Calculated properties

Within r2SCAN meta-GGA, Hf2ZrGeO8 in R3m is found to have a volume of 10.4 Å³/atom.

Within DFT (PBE), WGeSi in Cm, #8 ((001) in-plane biaxial strain of -1%) is found to have a volume of 14.3 Å³/atom.

TiSi3O8 in P3m1, #156 was studied in DFT (PBEsol), where its volume equals 18.7 Å³/atom.

Within DFT (PBEsol), VW2CN2 in Amm2 is found to have a volume of 9.7 Å³/atom.

ordered PbGe2.5Si2.5 in P3m1, #156 was studied in PET-OMat-S (machine-learned potential), where its volume equals 25.1 Å³/atom.

ordered Sn0.5Ge0.5O2 in Cmmm, #65 was studied in rigid-ion Morse (force field), where its volume equals 10.6 Å³/atom.

Within DFT (PBEsol), B1 indium nitride is found to have a volume of 12.5 Å³/atom. Experiment gives InN (P63mc) a volume of 15.39 Å³/atom (diffraction).

Na2LiSbO4 in P-6m2, #187 was studied in DFT (PBE), where its volume equals 13.5 Å³/atom.

Ba4CuCrO6 in Cmcm, #63 was studied in PBE+U, where its volume equals 18.5 Å³/atom.

Within PBE+D3(BJ), mercury(I) oxide in Pn-3m, #224 is found to have a volume of 23.5 Å³/atom.

Within PBE+D3(BJ), NbSnTe4 in P2/m, #10 is found to have a volume of 28.9 Å³/atom.

Li2Be2CTe in P4mm, #99 (15 GPa) was studied in PET-OMat-S (machine-learned potential), where its volume equals 10.9 Å³/atom.

GaAlB2N4 in Cm (Cm order with 54% unlike pairs) was studied in PW91, where its volume equals 8.5 Å³/atom.

Within DFT (PBE), GeHf5N8 in Pm, #6 is found to have a volume of 15.4 Å³/atom.

Within PBE+D3(BJ), InGaAlAs3 in Cm, #8 is found to have a volume of 24.7 Å³/atom.

C15b Laves phase MgCu4Sn was studied in RPBE+D3, where its volume equals 14.5 Å³/atom.